compound  space group  system  theory  remark  result  experiment
HfMoN₂  P6̄m2, hexagonal  -  DFT-PBE  -  cell volume per atom 11.0 Å^3/atom  -
BaB₂ZrO₆  R3̄, rhombohedral  biaxial ε_∥ = -3%, (0001) plane  DFT-PBEsol  -  strain energy per atom 13.75 meV/atom; average in-plane stress (σ_xx + σ_yy)/2 (tensile > 0) -5.263 GPa  -
NaLi₃C₂O₆  C2/m, monoclinic  -  PBE+D3  doubtful  directional harmonic mean hole mass ⟨1/m_h*⟩⁻¹ 2.665 m0  -
Cd₃Y₂Al₃  P6̄m2, hexagonal  -  PW91  -  electronic density of states near the Fermi level (within about 0.2 eV) 0.567 states/eV per atom  -
calcite-type scandium orthoborate  -  -  AM05  -  cell volume per atom 9.9 Å^3/atom  volume = 9.93 Å³/atom (diffraction)
HfPtSSe₃  -  2D slab  GLLB-SC  -  directional harmonic mean hole mass ⟨1/m_h*⟩⁻¹ 0.349 m0  -
Au₂P₃  C2/m, monoclinic  at 4.5 GPa  PET-OMat-S (machine-learned potential)  -  cell volume per atom 18.4 Å^3/atom  Au2P3 (C2/m) at ambient pressure: volume = 18.77 Å³/atom (diffraction)
ScInAl₂N₄  Pm, monoclinic  biaxial ε_∥ = +0.5%, (100) plane  DFT-PBEsol  -  cell volume per atom 12.5 Å^3/atom  -
LiBrF₆  R3̄, rhombohedral  -  DFT-PBEsol  without LO-TO splitting  highest Γ-point phonon frequency 567 cm⁻¹  -
WTiO₄  Cmmm, orthorhombic  +1% strain applied along the [001] axis  DFT-PBE  -  cell volume per atom 11.0 Å^3/atom  -
TiW₃  C2/m, monoclinic  -2% strain applied along the [010] axis  DFT (r2SCAN)  -  maximum distance from W to its first-shell neighbors 3.212 Å; mean transverse strain ε_trans 0.693 %  -
HfZr3Se8  P-43m  -  DFT-PBEsol  -  E_f -1.10 eV/atom  -
L10 PtPd  -  biaxial ε_∥ = -1.5%, (001) plane  MACE-MPA-0 (machine-learned potential)  -  strain energy per atom 4.751 meV/atom; average in-plane stress (σ_xx + σ_yy)/2 (tensile > 0) -3.439 GPa  -
D023 titanium trialuminide  -  -  DFT (LDA)  -  electronic density of states near the Fermi level (within about 0.2 eV) 0.350 states/eV per atom  -
ZrS2  Pca21  +1.5% uniaxial strain along [100]  DFT-PBEsol  -  directional harmonic mean hole mass ⟨1/m_h*⟩⁻¹ 0.336 m0; strain energy per atom 1.977 meV/atom; uniaxial stress σ (positive in tension) 2.175 GPa  -
AuCu5Cl6  R3  -  DFT-PBE  -  E_f -0.31 eV/atom  -
ordered Ga₀.₇₅Al₀.₂₅As  Amm2, orthorhombic  -  DFT (r2SCAN)  -  computed band gap 1.19 eV  Ga0.75Al0.25As (alloy, F-43m): band gap = 1.81 eV (film, 300 K, direct, reflectivity)
gallium(III) antimonide  P6̄m2, hexagonal  -  rSCAN  -  electronic density of states near the Fermi level (within about 0.2 eV) 0.458 states/eV per atom; ⟨v_F⟩ 11.71 10⁵ m/s  -
Y₂Ga₂AlN₅  R3̄m, rhombohedral  -  MACE-MPA-0 (machine-learned potential)  -  G_H 64.13 GPa; Young's modulus E in the Hill approximation 171.5 GPa; elastic stiffness constant C11 289.2 GPa; elastic stiffness constant C12 129.7 GPa; elastic stiffness constant C13 85.60 GPa; elastic stiffness constant C33 404.8 GPa  -
ScInSi₂O₇  C2, monoclinic  biaxial ε_∥ = -2%, (010) plane  DFT-PBEsol  -  directional harmonic mean hole mass ⟨1/m_h*⟩⁻¹ 2.220 m0; strain energy per atom 7.717 meV/atom; average in-plane stress (σ_xx + σ_yy)/2 (tensile > 0) -4.999 GPa  -
ordered Si₀.₅Ge₀.₂₅Sn₀.₂₅  P3m1, trigonal  biaxial ε_∥ = +1%, (0001) plane  DFT-PBE  -  lowest zone-centre optic mode frequency (negative when imaginary) 58.12 cm⁻¹  -
In₂GaAlAs₄  P3m1, trigonal  -  DFT-PBEsol  -  unit-cell edge length a 4.142 Å; c 13.69 Å; calculated density 5.109 g/cm³; average distance from each atom to its closest neighbor 2.517 Å  -
NdGa  Cmcm, orthorhombic  biaxial ε_∥ = +2%, (010) plane  PET-OMat-S (machine-learned potential)  -  cell volume per atom 27.0 Å^3/atom  unstrained NdGa (Cmcm): volume = 26.04 Å³/atom (diffraction)
ordered Si₀.₈₇₅Ge₀.₁₂₅  P4̄3m, cubic  -  DFT (r2SCAN)  -  G_H 67.33 GPa; Young's modulus E in the Hill approximation 163.1 GPa; elastic stiffness constant C11 163.1 GPa; elastic stiffness constant C12 59.38 GPa; elastic stiffness constant C44 80.20 GPa  -
Li₂TaNbO₆  R3, rhombohedral  at 12 GPa  DFT-PBEsol  -  cell volume per atom 9.9 Å^3/atom  -
manganese bismuthide  P6₃/mmc, hexagonal  -  rVV10  -  electronic density of states near the Fermi level (within about 0.2 eV) 0.479 states/eV per atom; ⟨v_F⟩ 5.446 10⁵ m/s; spin polarisation near the Fermi level 4.39 %; max. atomic spin moment m_s 3.459 μ_B  ordered moment = 3.8 μB (low-temperature phase (LTP), for Mn, low temperature, approximate, neutron scattering)
La₂Bi  I4/mmm, tetragonal  -  CHGNet 0.3.0 (machine-learned potential)  -  cell volume per atom 35.0 Å^3/atom  -
Fe₂GaN₃  Imm2, orthorhombic  biaxial ε_∥ = -1.2%, (100) plane  DFT (r2SCAN)  -  electronic density of states near the Fermi level (within about 0.2 eV) 0.429 states/eV per atom  -
PbZnSe₂  -  2D slab, biaxially strained in plane by +4.5%  DFT-PBE  without LO-TO splitting  highest Γ-point phonon frequency 197 cm⁻¹  -
SnGeSeTe  Pmm2, orthorhombic  biaxial ε_∥ = -0.75%, (001) plane  DFT-PBEsol  -  maximum distance from Te to its first-shell neighbors 3.107 Å; strain along the (001) plane normal 0.610 %  -
VCrH  Cm  +4.5% biaxial strain in the (001) plane  DFT (LDA)  -  electronic density of states near the Fermi level (within about 0.2 eV) 0.663 states/eV per atom; ⟨v_F⟩ 2.887 10⁵ m/s  -
HfWTi2O8  C222  +2% biaxial strain in the (001) plane  DFT-PBEsol  -  unit-cell edge length a 5.629 Å; lattice parameter b 9.937 Å; c 5.378 Å; calculated density 6.470 g/cm³; average distance from each atom to its closest neighbor 1.967 Å; shortest Ti–neighbor distance in the first coordination shell 1.957 Å  -